DFT results

ScGaAl2N4 (P-42m), +1.6% biaxial strain in the (001) plane by PBEsol (remark: without LO-TO splitting) => highest zone-center phonon 691 cm-1
ZnTiO₃ (Pm3̄m), under an applied pressure of 8 GPa by PBEsol+U => volume 10.8 Å³/atom
Ga₅Al₅C₆N₂ (P3m1), under +3.6% shear between [112̄0] and [11̄00] by PBEsol => mean distance to the nearest neighbour 1.942 Å, shortest distance from C to its first shell of neighbours 1.889 Å, longest distance from C to its first shell of neighbours 2.289 Å
rhombohedral Bi (R3̄m), under +3% shear between [11̄00] and [0001] by revPBE+D3(BJ) (remark: doubtful: the k-mesh, or the interpolation on it, may be too coarse) => density of states within about 0.2 eV of the Fermi level 0.067 states/eV per atom
monoclinic HfO₂ (P2₁/c), -2.4% (001) biaxial strain by PBEsol => electron effective mass 1.22 m_e
Ga₄C (R3̄m), -1% (0001) biaxial strain by MACE-MPA-0 (machine-learned potential) => volume 19.2 Å³/atom
In₂NP (R3m), -1% (0001) biaxial strain by WC => energy relative to the unstrained cell 2.031 meV/atom, mean in-plane stress, positive in tension -1.554 GPa
InAlPSb (P4̄m2), uniaxially strained by -2% along [100] by SevenNet-l3i5 (machine-learned potential) => lowest optical phonon at the zone centre (negative if imaginary) 50.69 cm⁻¹
Na₂MnCl₄ (Pbam), spin-paired calculation by PBE => volume 21.0 Å³/atom [measured: Na2MnCl4 (Pbam): volume = 22.66 Å³/atom (diffraction)]
GePbCSn (Pmm2) by r²SCAN => density of states within about 0.2 eV of the Fermi level 0.299 states/eV per atom, mean Fermi velocity 6.867 10⁵ m/s
BiSbSeTe₂, two-dimensional (2D) nanosheet, +1.5% in-plane biaxial strain by r2SCAN+D3(BJ) (remark: doubtful) => electron affinity 4.69 eV
HfVSi₄ (Amm2) by SevenNet-0 (machine-learned potential) => formation energy -0.44 eV/atom
NaInO₂ (R3̄m), +2.4% (0001) biaxial strain by SevenNet-0 (machine-learned potential) => volume 13.3 Å³/atom
Mn2AlP3 (P-6m2), at 9 GPa by PBE => density of states within about 0.2 eV of the Fermi level 0.746 states/eV per atom
BiVO₄ (Cmmm) by PET-MAD-S 1.6 (machine-learned potential) => volume 12.8 Å³/atom [measured: BiVO4 (Pbcn): volume = 13.44 Å³/atom (diffraction)]
ZrCl₂, two-dimensional (2D) nanosheet by HSE06@PBE => ionization potential 4.70 eV